Simulation summary

[hybrid DFT (HSE06)] Ag2ZnSiS4 (space group Pmn21): calculated VBM–CBM gap = 2.6 eV [experiment: Ag2ZnSiS4 (Pc): optical gap = 3.28 eV (at an unstated temperature, by diffuse reflectance spectroscopy)]